Computed values

L12 PtFe3 in Pm-3m, (111) in-plane biaxial strain of -3% by DFT (LDA) => electronic DOS in a window of about ±0.2 eV centered on the Fermi energy 1.389 states/eV per atom, Fermi velocity averaged over the Fermi surface 3.844 10⁵ m/s, highest spin moment of any atom 0.000 Bohr magnetons, degree of spin polarisation around EF -23.94 % [experiment: unstrained PtFe3 (Pm-3m): ordered moment 2.7 μB (for Fe)]
Ti3Rh2NiGaAl2 in Amm2 by mBEEF => electronic DOS in a window of about ±0.2 eV centered on the Fermi energy 0.330 states/eV per atom
CuPtCoTi in F-43m by DFT-r2SCAN => electronic DOS in a window of about ±0.2 eV centered on the Fermi energy 0.388 states/eV per atom, Fermi velocity averaged over the Fermi surface 3.365 10⁵ m/s
AlRu7 in Fm-3m by DFT-HSE06 (remark: doubtful) => electronic DOS in a window of about ±0.2 eV centered on the Fermi energy 1.020 states/eV per atom
Cr3Si-type PtV3 by r2SCAN+SOC => electronic DOS in a window of about ±0.2 eV centered on the Fermi energy 1.312 states/eV per atom
Nb3Rh in Pm-3n, -0.75% biaxial strain in the (001) plane by DFT-HSE06 => electronic DOS in a window of about ±0.2 eV centered on the Fermi energy 0.392 states/eV per atom, energy difference ΔE with respect to the unstrained lattice 2.933 meV per atom, mean in-plane stress (negative in compression) -3.771 GPa
Co2ZrP2 in P-3m1 by r2SCAN+rVV10 => electronic DOS in a window of about ±0.2 eV centered on the Fermi energy 0.806 states/eV per atom
TiZr2HfN4 in P-6m2 by DFT-r2SCAN => electronic DOS in a window of about ±0.2 eV centered on the Fermi energy 0.289 states/eV per atom
Ni4ZrHfB4 in Cmmm by GAM => electronic DOS in a window of about ±0.2 eV centered on the Fermi energy 0.538 states/eV per atom
MoYRa2O6 in Fm-3m, (001) in-plane biaxial strain of -0.75% by DFT-HSE06 => electronic DOS in a window of about ±0.2 eV centered on the Fermi energy 0.317 states/eV per atom, energy difference ΔE with respect to the unstrained lattice 1.686 meV per atom, mean in-plane stress (negative in compression) -2.441 GPa
Y3Au2In in P4/mmm, +1% biaxial strain in the (100) plane by WC => electronic DOS in a window of about ±0.2 eV centered on the Fermi energy 0.679 states/eV per atom, energy difference ΔE with respect to the unstrained lattice 1.566 meV per atom, mean in-plane stress (negative in compression) 0.931 GPa
Sc2HfS4 in Cmmm by rVV10 => electronic DOS in a window of about ±0.2 eV centered on the Fermi energy 0.450 states/eV per atom
V3Ta2TiC3 in P3m1 by DFT-PBEsol => electronic DOS in a window of about ±0.2 eV centered on the Fermi energy 0.652 states/eV per atom
TiRh2Zn in P4/mmm by MS-PBEl => electronic DOS in a window of about ±0.2 eV centered on the Fermi energy 0.267 states/eV per atom, Fermi velocity averaged over the Fermi surface 2.935 10⁵ m/s
GeHgSeTe in P-6m2 by r2SCAN+rVV10 => electronic DOS in a window of about ±0.2 eV centered on the Fermi energy 0.078 states/eV per atom
GaIrRuCa2Si in Pmm2 by LAK => electronic DOS in a window of about ±0.2 eV centered on the Fermi energy 0.259 states/eV per atom